First-principles data

- L21 Ni$_2$VGa: vdW-DF3-opt2 V/N 11.9 Å3/atom [experimental value: volume 12.23 Å³/atom (diffraction)]
- MgAl2O4 spinel (Fd-3m): vdW-DF2 elastic constant C$_{33}$ 251 GPa, elastic constant C$_{44}$ 144 GPa, elastic constant C$_{66}$ 144 GPa [experimental value: C44 157.58 GPa (spinel, single crystal, 298 K)]
- trigonal Zn$_3$In$_2$S$_6$ (P3m1, trigonal): rVV10 formation energy from the elements -0.68 eV/atom
- rock salt PbSe (Fm-3m, cubic): revPBE+D3 isotropic modulus of rigidity 29.9 GPa, aggregate Young's modulus 75.2 GPa, Poisson's ratio (polycrystalline average) 0.259, elastic constant C$_{11}$ 142 GPa, elastic constant C$_{12}$ 7.0 GPa, elastic constant C$_{13}$ 7.0 GPa [experimental value: shear modulus 26.2 GPa (isotropic average of measured elastic constants), Young's modulus 65.2 GPa (300 K, from measured sound speeds, ultrasonic pulse-echo), Poisson's ratio 0.29 (300 K, ultrasonic pulse-echo), C11 117.8 GPa (cubic, single crystal, 298 K), C12 19.3 GPa (300 K)]